DFT results

Compound, Space group, Case, Functional, Remark, Result, measured
K3Er4Cu5Te10, Pmn21, neutral Cu vacancy, r²SCAN+rVV10, 4f moments left out, total magnetic moment change ΔM upon vacancy formation 0.00 Bohr magnetons, -
FeY, "R-3m, rhombohedral", (0001) surface, r²SCAN+rVV10, -, E_vac − E_F 3.1 eV, -
CuPd2Ti, "Pmmn, orthorhombic", -, r²SCAN, -, net magnetization 0.0 Bohr magnetons per atom, -
BNNb2, "Cmcm, orthorhombic", -, r²SCAN, -, density ρ 7.92 g/cm³; energy relative to competing phases 33 meV/atom; cohesive energy of the solid 7.02 eV per atom; N(E_F) 0.26 per eV per atom, "density = 7.85 g/cm³ (orthorhombic, powder, X-ray density, nitrogen-deficient BNNb2(1-x), X-ray diffraction)"
O2Zr3, "R-3m, rhombohedral", -, r²SCAN+rVV10, -, atomic volume 14 Å³/atom, -
P2S6Sn, "R3, rhombohedral", -, HSE06+D3, -, calculated VBM–CBM gap 2.3 eV, "band gap = 2.3 eV (layered rhombohedral R3, single crystal, UV-Vis-NIR transmission)"
C2TiV, "R-3m, rhombohedral", dilute-limit As incorporation, r²SCAN, -, ΔH_sol(As on C site) 2.82 eV; enthalpy of solution of As substituting for C at the solubility limit 3.01 eV; change in supercell volume on replacing one carbon atom with arsenic 13.5 Å^3, -
Al2O6W, "P4_2/mnm, tetragonal", element: O, r²SCAN+U, -, surface oxygen vacancy formation energy 2.12 eV, -
O8S2Sm2Ta3, "Pbam, orthorhombic", -, r²SCAN, -, elastic shear modulus 74 GPa; modulus of elasticity 192 GPa, -
Hf4N6Ti, "Cmcm, orthorhombic", -, r²SCAN, -, elastic shear modulus 128 GPa; modulus of elasticity 325 GPa, -
CdGeNa, "P2_1/c, monoclinic", (0 1 1) surface, r²SCAN, -, E_vac − E_F 2.7 eV, -
LiCu2As2, C2/m, (11-1) surface, r²SCAN, -, surface energy γ 0.5 J m⁻², -
Sc3Zr2Sb3, P63/mcm, -, r²SCAN+rVV10, -, surface energy for the energetically favored orientation and termination 0.92 J m⁻²; WF of the most easily formed facet in its most stable termination 3.85 eV, -
Gd3TlO, Pm-3m, -, r²SCAN+rVV10, -, largest atomic magnetic moment 7.04 Bohr magnetons; saturation magnetization 0.00 T; modulus of the electron spin polarization P(E_F) 0.00 %; energy advantage of parallel spin alignment over the best alternative arrangement -28 meV per magnetic atom, -
S4SiSr2, "P2_1/m, monoclinic", (1 0 -1) surface, r²SCAN+rVV10, -, surface energy γ 0.4 J m⁻², -
BaSi6ON8, Imm2, -, G0W0 from r²SCAN, -, calculated difference between the direct and fundamental G0W0 band gaps without excitonic effects 0.09 eV, -